Computed values

- hafnon (HfO4Si), Re replacing Si, x_Re = 12.5%: HSE06 (remark: doubtful: the run may have ended in a false, metastable or unconverged electronic or spin state) theoretical largest gap near E_F 2.616 eV, theoretical gap between the highest occupied and lowest unoccupied levels 1.584 eV, net spin magnetic moment per cell 1 μ_B, highest spin magnetic moment among all atomic sites 0.797 μ_B; vs measured: undoped HfO4Si (amorphous): band gap 6.0 eV
- CdHgSeTe (space group P3m1), neutral Hg-on-Te antisite (next to 1 Cd and 3 Hg), 32-atom cell: r²SCAN0 (remark: doubtful) theoretical largest gap near E_F 0.833 eV, theoretical gap between the highest occupied and lowest unoccupied levels 0.833 eV
- 3C-GaP, Ta replacing Ga, 1 of 16 replaced: PBEsol+SOC theoretical largest gap near E_F 0.708 eV, theoretical gap between the highest occupied and lowest unoccupied levels 0.156 eV; vs measured: GaP (F-43m): band gap 2.25 eV (p-type)
- In2Ga2Al3Sb7 (space group P1), Si substituting for Sb (site 3 of 7), 1 in 14: r2SCAN theoretical largest gap near E_F 0.903 eV, theoretical gap between the highest occupied and lowest unoccupied levels 0.000 eV
- At6Fr2LiY (space group I4/mmm): HSE06 (remark: doubtful) theoretical largest gap near E_F 3.470 eV, theoretical gap between the highest occupied and lowest unoccupied levels 3.470 eV
- rubidium rhodium fluoride (Rb2RhF6) (space group P-3m1): r²SCAN0 (remark: doubtful) theoretical largest gap near E_F 3.499 eV
- B2Co2O5 (space group P-1), Cr replacing Co (site 2 of 2), 1 of 8 replaced: HSE12 theoretical largest gap near E_F 1.978 eV, theoretical gap between the highest occupied and lowest unoccupied levels 1.978 eV, net spin magnetic moment per cell 23 μ_B, highest spin magnetic moment among all atomic sites 2.717 μ_B
- cesium chloride (CsCl2) (space group I4/mmm): LDA theoretical largest gap near E_F 2.421 eV, theoretical gap between the highest occupied and lowest unoccupied levels 2.421 eV
- magnesium cadmium mercury sulfide (MgCd2Hg2S5) (space group Imm2), neutral S self-interstitial, 30-atom supercell: HSE03 theoretical largest gap near E_F 1.281 eV, theoretical gap between the highest occupied and lowest unoccupied levels 1.281 eV
- CuFeSe2 (space group P-42m), Mg substituting for Cu (6-fold site), 1 in 8: HSE06 (remark: doubtful: a hybrid seldom loses a moment, so this one has probably kept a false state from its start) theoretical largest gap near E_F 1.191 eV, theoretical gap between the highest occupied and lowest unoccupied levels 0.000 eV, net spin magnetic moment per cell 0.000 μ_B, highest spin magnetic moment among all atomic sites 3.635 μ_B
- K2Li2PbO4 (space group C2/m): r2SCAN theoretical largest gap near E_F 2.173 eV, theoretical gap between the highest occupied and lowest unoccupied levels 2.173 eV
- ordered GeS1.5Se0.5 (space group Cm), Te replacing Se, 1 of 6 replaced: HSE06+D3(BJ) theoretical largest gap near E_F 2.394 eV, theoretical gap between the highest occupied and lowest unoccupied levels 2.394 eV
- iron fluoride (FeF2) (space group Pa-3), neutral vacant Fe site, 24-atom supercell: PBEsol theoretical largest gap near E_F 0.704 eV, theoretical gap between the highest occupied and lowest unoccupied levels 0.000 eV
- FeB2O4 (space group C2/c), neutral B-on-Fe antisite, 28-atom cell: HSE06 (remark: not the ground state) theoretical largest gap near E_F 2.740 eV, theoretical gap between the highest occupied and lowest unoccupied levels 2.740 eV, net spin magnetic moment per cell 11 μ_B, highest spin magnetic moment among all atomic sites 3.596 μ_B
- chalcopyrite P2SnZn (space group I-42d), Ta replacing Sn, 1 of 8 replaced: M06-2X (remark: doubtful) theoretical largest gap near E_F 3.067 eV; vs measured: undoped P2SnZn (chalcopyrite, I-42d): band gap 1.64 eV (photoelectrochemical measurement)
- chalcopyrite AgGaTe2, Zr replacing Ag, 1 of 8 replaced: HSE06 theoretical largest gap near E_F 0.842 eV, theoretical gap between the highest occupied and lowest unoccupied levels 0.000 eV, highest spin magnetic moment among all atomic sites 0.671 μ_B; vs measured: undoped AgGaTe2 (chalcopyrite, I-42d): band gap 1.31 eV (300 K, direct)
- Hg2S3Se3Zn4 (space group P3m1), Bi replacing Hg (site 2 of 2), 1 of 8 replaced: optB88-vdW theoretical largest gap near E_F 0.623 eV, theoretical gap between the highest occupied and lowest unoccupied levels 0.000 eV
- Cd3S3TeZn (space group R3m), Cl replacing Te, 1 of 4 replaced: r2SCAN theoretical largest gap near E_F 1.158 eV, theoretical gap between the highest occupied and lowest unoccupied levels 0.000 eV
- Na2Ca2C3O9 (space group Amm2): r²SCAN+rVV10 theoretical largest gap near E_F 5.314 eV, theoretical gap between the highest occupied and lowest unoccupied levels 5.314 eV; vs measured: optical gap 6.05 eV (powder, UV cutoff edge in diffuse reflectance)
- BrCl3W (space group C2/m): rVV10 theoretical largest gap near E_F 0.937 eV, theoretical gap between the highest occupied and lowest unoccupied levels 0.060 eV
- NbAsO5 (space group P4/n), Zr substituting for Nb, 1 in 4: PBEsol theoretical largest gap near E_F 3.028 eV, theoretical gap between the highest occupied and lowest unoccupied levels 0.000 eV
- lithium strontium arsenide (Li4SrAs2) (space group R-3m), S replacing As, 1 of 14 replaced: BLYP+D3 theoretical largest gap near E_F 1.097 eV, theoretical gap between the highest occupied and lowest unoccupied levels 0.000 eV
- ZrMoO5 (space group C2/c): SCAN0 theoretical largest gap near E_F 4.549 eV, theoretical gap between the highest occupied and lowest unoccupied levels 4.549 eV
- ordered ZnS0.1Te0.9 (space group Cm), I replacing Te (site 9 of 9), x_I = 11.1%: WC theoretical largest gap near E_F 0.649 eV, theoretical gap between the highest occupied and lowest unoccupied levels 0.000 eV
- NaGaAs (space group C2/m), neutral Ga vacancy, 36-atom cell: HSE06 (remark: doubtful: the moment doesn't fit the electron count, so bands are partly filled on this k-mesh) theoretical largest gap near E_F 0.573 eV, theoretical gap between the highest occupied and lowest unoccupied levels 0.000 eV, net spin magnetic moment per cell 0.750 μ_B, highest spin magnetic moment among all atomic sites 0.111 μ_B
- ordered Mg0.125Cd0.875Te (space group I-42m), vanadium replacing Cd (site 3 of 3), 1 of 14 replaced: r2SCAN theoretical largest gap near E_F 0.553 eV, theoretical gap between the highest occupied and lowest unoccupied levels 0.553 eV
- scheelite LaNbO4: HSE06 theoretical largest gap near E_F 5.884 eV, theoretical gap between the highest occupied and lowest unoccupied levels 5.884 eV; vs measured: LaNbO4 (monoclinic fergusonite, C2/c): band gap 4.35 eV (powder, UV-vis diffuse reflectance)
- GeAs2Te4 (space group R-3m), Na substituting for Ge, 1 in 4: HSE06 theoretical largest gap near E_F 0.667 eV, theoretical gap between the highest occupied and lowest unoccupied levels 0.000 eV
- LiYF4 (space group I41/a): GW (G₀W₀@r²SCAN) theoretical largest gap near E_F 11.72 eV, theoretical gap between the highest occupied and lowest unoccupied levels 11.72 eV; vs measured: optical gap 10.5 eV (host band transition energy)
- NO2TiY (space group I2_12_12_1), neutral O self-interstitial, 40-atom supercell: HISS theoretical largest gap near E_F 2.419 eV, theoretical gap between the highest occupied and lowest unoccupied levels 2.419 eV
- RbGaH2 (space group Pnma), Cs substituting for Rb, 1 in 16: DD-PBE0 theoretical largest gap near E_F 2.529 eV, theoretical gap between the highest occupied and lowest unoccupied levels 2.529 eV
- francium thallium tantalum oxide (Fr2TlTaO4) (space group Imm2): HSE06 theoretical largest gap near E_F 4.799 eV, theoretical gap between the highest occupied and lowest unoccupied levels 4.799 eV